{"formula": "PtRhGe", "sg": "F-43m", "case": "Pt_Rh×, simulation box of 24 atoms", "xc": "rev-vdW-DF2", "electronic density of states near the Fermi level (within about 0.4 eV) [states/eV per atom]": 0.321}
{"formula": "AlGa2InP4", "sg": "P-42m", "case": "Si_Ga, 1 out of 8", "xc": "r2SCAN meta-GGA", "computed maximum bandgap in the neighbourhood of the Fermi energy [eV]": 1.640, "computed highest occupied to lowest unoccupied eigenvalue gap [eV]": 0.000}
{"formula": "ZrPtIn5", "sg": "P4/mmm", "case": "Al substituting for In (11-fold site), 1 in 20", "xc": "rMS-RPBEl", "remark": "doubtful: it includes the strain energy of another functional's geometry", "substitution energy E_sub [eV]": -0.28}
{"formula": "ZnPtIrZr", "sg": "I-4m2", "xc": "PET-OMAD-S (machine-learned potential)", "formation energy per atom [eV/atom]": -0.77}
{"formula": "PtNi3Si4", "sg": "Pm", "xc": "PET-OMat-S (machine-learned potential)", "V/N [Å³/atom]": 13.0}
{"formula": "LaRuZn", "case": "(10-10) film, about 12 Å thick (on the ordered crystal's own axes), with Y for the outermost La", "xc": "optB88-vdW", "electronic density of states near the Fermi level (within about 0.2 eV) [states/eV per atom]": 0.680}
{"formula": "Al3Pt2Sr2(100)", "sg": "C2/m", "case": "9.7 Å thick film", "xc": "r2SCAN+SOC", "electronic density of states near the Fermi level (within about 0.2 eV) [states/eV per atom]": 0.476}
{"formula": "Cd3S2Te(100)", "sg": "Imm2", "case": "8.5 Å thick film", "xc": "Stillinger-Weber (force field)", "surface energy σ [J/m^2]": 0.76}
{"formula": "Cu2Ag3", "sg": "P4mm", "xc": "DFT (PBEsol)", "electronic density of states near the Fermi level (within about 0.4 eV) [states/eV per atom]": 0.282}
{"formula": "η-Ti3N2(11-20)", "case": "7.5 Å thick film", "xc": "DFT-LDA", "remark": "doubtful: it includes the strain energy of another functional's geometry", "surface energy σ [J/m^2]": 3.05}
{"formula": "CrClBr2", "sg": "C2/m", "xc": "r2SCAN+rVV10", "highest spin magnetic moment among all atomic sites [μ_B]": 3.014}
{"formula": "MoWSe2Te2", "sg": "Cm", "case": "atomically thin sheet, 2 monolayers", "xc": "GW (G0W0@r2SCAN)", "computed VBM–CBM gap [eV]": 1.65}
{"formula": "Li2KAs", "sg": "Pmmn", "case": "Mn_Li, 1 out of 32", "xc": "N12-SX", "computed maximum bandgap in the neighbourhood of the Fermi energy [eV]": 0.635, "net magnetic moment of the simulation cell (spin only) [μ_B]": 4, "highest spin magnetic moment among all atomic sites [μ_B]": 4.088}
{"formula": "Ga3In2As4Sb", "sg": "Cm", "case": "Vac_Ga× (next to 2 As and 2 Sb), pure-element reservoirs, 30-atom supercell", "xc": "r2SCAN meta-GGA", "remark": "doubtful", "energy of formation [eV]": 3.00}
{"formula": "In3Se", "sg": "R-3m", "xc": "r2SCAN+SOC", "electronic density of states near the Fermi level (within about 0.4 eV) [states/eV per atom]": 0.371}
{"formula": "Rh2Pd7", "sg": "P-31m", "case": "(10-10) surface, 8.2 Å film", "xc": "r2SCAN meta-GGA", "surface energy σ [J/m^2]": 1.99}
{"formula": "Ir4Zn5", "sg": "I4/mmm", "case": "(110) surface, 16.9 Å film", "xc": "DFT (PBEsol)", "work function [eV]": 5.21}
{"formula": "ordered CdSe0.5Te0.5(010)", "sg": "Pmc2_1", "case": "7.7 Å thick film", "xc": "r2SCAN meta-GGA", "CBM depth below vacuum [eV]": 4.12}
{"formula": "CaBa5(010)", "sg": "Amm2", "case": "4.3 Å thick film", "xc": "r2SCAN meta-GGA", "mean nearest-neighbour (NN) spacing [Å]": 4.372, "height difference between the highest and lowest nuclei in the film [Å]": 2.790, "closest atom–atom distance [Å]": 4.229}
{"formula": "Ga2V5Si", "sg": "I4/mcm", "case": "Al_Ga, 25% Al doping", "xc": "WC", "electronic density of states near the Fermi level (within about 0.4 eV) [states/eV per atom]": 0.636}
{"formula": "Co2Ge3", "case": "slab model of the (010) surface, slab thickness of about 10 Å", "xc": "vdW-DF3-opt1", "electronic density of states near the Fermi level (within about 0.2 eV) [states/eV per atom]": 0.449}
{"formula": "Cd2OTe(110)", "sg": "I-42d", "case": "4.1 Å thick film", "xc": "HSE06 hybrid DFT", "computed minimum direct band gap [eV]": 2.854}
{"formula": "FeN4(110)", "sg": "P-1", "case": "3.6 Å thick film", "xc": "PBEsol+SOC", "magnetic moment [μB per atom]": 0.40}
{"formula": "GaPdMg(100)", "sg": "Pnma", "case": "8.7 Å thick film", "xc": "HSE06 hybrid DFT", "electronic density of states near the Fermi level (within about 0.2 eV) [states/eV per atom]": 0.381}
{"formula": "Sn3HfS8", "sg": "Pm", "case": "Sb_Sn (site 2 of 3), 1 out of 6", "xc": "r2SCAN+rVV10", "substitution energy E_sub [eV]": 0.78}
{"formula": "Bi2La3Se", "sg": "P-3m1", "xc": "DFT (PBEsol)", "remark": "without LO-TO splitting", "ω_max(Γ) [cm⁻¹]": 151}
{"formula": "BiSbSe3", "sg": "Pmn2_1", "case": "atomically thin sheet, 3 monolayers", "xc": "HSE06+D3(BJ)", "computed minimum direct band gap [eV]": 1.519, "reciprocal of the direction-averaged inverse hole effective mass [m_e]": 0.646}
{"formula": "Zn4Pd5Sc(110)", "sg": "P4/mmm", "case": "4.5 Å thick film", "xc": "HSE06 hybrid DFT", "remark": "doubtful: it includes the strain energy of another functional's geometry", "surface energy σ [J/m^2]": 1.14}
{"formula": "Ga2InTeSe2", "sg": "Cm", "case": "atomically thin sheet, 1-layer", "xc": "r2SCAN+D3(BJ)", "mean nearest-neighbour (NN) spacing [Å]": 2.531, "vertical distance between the top and bottom atoms [Å]": 5.330, "a [Å]": 3.937, "cell length b [Å]": 20.46}
{"formula": "SmCa4B3O10", "sg": "Cm", "case": "Vac_O× (site 6 of 6), simulation box of 36 atoms", "xc": "DFT (PBEsol)", "mean radial shift ⟨Δr⟩ of the defect's first neighbours (negative if inward) [Å]": -0.137, "largest displacement magnitude among host-lattice atoms [Å]": 0.355}
{"formula": "Zn3Se2Te", "sg": "C222", "case": "neutral H interstitial, 24-atom cell, from the pure elements", "xc": "PET-OMat-S (machine-learned potential)", "energy of formation [eV]": 1.72}
{"formula": "NaCl-type SrS", "lab value": "band gap 4.1 eV", "xc": "DFT (PBEsol)", "computed VBM–CBM gap [eV]": 2.29}